CsRbGeCl4 (I4mm, #107), +1% uniaxial strain along [110]
functional: HSE
computed E_gap: 2.32 eV

Bi6WO12 (R-3, #148)
functional: r²SCAN+D3(BJ)
hole effective mass (harmonic mean over directions): 1.054 m_0

Sr2MgCrO6 (I4/m, #87)
functional: OFR2
remark: doubtful: it includes the strain energy of another functional's geometry
E_f: -2.49 eV per atom

La2Ni2GeSi (P-6m2, #187)
functional: RPA@r²SCAN
remark: doubtful: it includes the strain energy of another functional's geometry
E_f: -0.67 eV per atom

B1 TiC, +1.5% uniaxial strain along [110]
functional: PET-OMat-S (machine-learned potential)
minimum optical phonon frequency ω_min at the Γ point (imaginary modes negative): 449.1 cm-1

Hf2Mn2Al3 (P6/mmm, #191)
functional: r²SCAN+SOC
remark: not the ground state
magnetic moment: 0.90 Bohr magnetons per atom

Sc2MoAl3 (R-3m, #166)
functional: rMS-RPBEl
computed E_gap: 0.00 eV

Sc4In2YN7 (R3m, #160)
functional: BEEF-vdW
remark: doubtful: it includes the strain energy of another functional's geometry
E_f: -1.19 eV per atom

Hf4CN3 (P4/mmm)
functional: HISS
D(E) averaged from about 0.2 eV below to about 0.2 eV above EF: 0.217 states/eV per atom

Ga4Te3Se3 (P1, #1)
functional: GGA-PBEsol
cell volume per atom: 27.7 Å^3/atom

Y2Pd2Ge (Immm, #71)
functional: GGA-PBEsol
longitudinal sound velocity vl (polycrystalline): 4.451 km s⁻¹
aggregate shear-wave velocity VS: 2.040 km s⁻¹
ΘD (elastic): 252.3 K

Pb2CdSnTe4 (R-3m, #166)
functional: LDA
cell volume per atom: 30.2 Å^3/atom

CdZn3Se3Te (R3m, #160)
functional: HSE
remark: without LO-TO splitting
top zone-centre optical mode: 195 cm-1

Zr8AlGa (P4/m, #83)
functional: GGA-PBEsol
cell volume per atom: 20.7 Å^3/atom

Cd4Zn2Se3STe2 (C2, #5)
functional: r²SCAN
E_f: -0.70 eV per atom

MnV3P2 (I4mm, #107)
functional: PBEsol+DMFT
largest long-lived d-shell local moment in the paramagnetic state: 2.696 μ_B
max. d-shell μ_inst: 3.065 μ_B

LaSc2Ga3 (P4/mmm, #123)
functional: vdW-DF-cx
remark: without LO-TO splitting
top zone-centre optical mode: 231 cm-1

Cs4Mg2Cd2As3P (Fmm2)
functional: rev-vdW-DF2
computed E_gap: 0.65 eV

CuHg2GaS4 (I-4, #82)
functional: PET-OMat-S (machine-learned potential)
cell volume per atom: 22.7 Å^3/atom

TaTi2Ru3 (P4/mmm, #123)
functional: vdW-DF3-opt1
computed E_gap: 0.00 eV

MgPbZnSnTe4 (P2/m), on the lattice of MgPbCdSnTe4
functional: r²SCAN
mean nearest-neighbor separation: 3.053 Å
mean distance between the zinc site and the 6 closest atoms: 2.976 Å

PbGe5Si2 (Pmm2, #25)
functional: r²SCAN+SOC
remark: doubtful: it includes the strain energy of another functional's geometry
E_f: 0.12 eV per atom

MnNi5 (Cmmm)
functional: r²SCAN+rVV10
cell volume per atom: 10.8 Å^3/atom

Zr2AuZn (I4/mmm, #139)
functional: GGA-PBEsol
single-crystal elastic constant C13: 114.8 GPa
single-crystal elastic constant C33: 197.2 GPa
single-crystal elastic constant C44: 79.04 GPa
c-axis Drude plasma frequency: 5.013 eV
product of resistivity and electron mean free path, averaged over directions: 7.786 10⁻¹⁶ Ω m²
ρ0λ within the basal plane: 6.640 10⁻¹⁶ Ω m²

Au5Sn (R32, #155), +1.5% uniaxial strain along [0001]
functional: r²SCAN+D3(BJ)-ATM+SOC
cell volume per atom: 18.1 Å^3/atom
observed: unstrained Au5Sn (R32): volume 17.88 Å³/atom (diffraction)

YAg2Ga2 (I4/mmm, #139)
functional: PET-MAD-S 1.6 (machine-learned potential)
single-crystal elastic constant C44: 43.15 GPa
νH: 0.368
longitudinal sound velocity vl (polycrystalline): 4.060 km s⁻¹
aggregate shear-wave velocity VS: 1.855 km s⁻¹
ΘD (elastic): 231.9 K

SrGaAlTeSe3 (Aem2, #39), on the lattice of SrInAlTeSe3
functional: HSE
computed minimum direct energy gap: 2.237 eV

TaTiSiC3 (P3m1, #156)
functional: PBEsol+DMFT
largest long-lived d-shell local moment in the paramagnetic state: 0.032 μ_B
max. d-shell μ_inst: 1.460 μ_B
mass enhancement m*/m: 1.029

TaNbGe3As (Cm, #8)
functional: r²SCAN
calculated density: 8.809 g/cc
mean nearest-neighbor separation: 2.664 Å
unit-cell parameter a: 9.777 Å
length of lattice vector b: 2.941 Å
length of lattice vector c: 8.312 Å
β (conventional cell): 116.7 deg

InGa2As3 (P6_3mc, #186)
functional: r²SCAN
calculated density: 5.382 g/cc
mean nearest-neighbor separation: 2.486 Å
unit-cell parameter a: 4.096 Å
length of lattice vector c: 20.34 Å
mean distance between the arsenic site and the 4 closest atoms: 2.522 Å

Zr2TiRh9 (P-3m1, #164)
functional: GAM
E_f: -0.59 eV per atom

TiNiGa (P-62m, #189)
functional: r²SCAN
calculated density: 7.154 g/cc
mean nearest-neighbor separation: 2.482 Å
unit-cell parameter a: 6.702 Å
length of lattice vector c: 3.156 Å
mean distance between the titanium site and the 11 closest atoms: 2.710 Å
observed: a = 6.798, c = 3.167 Å (diffraction)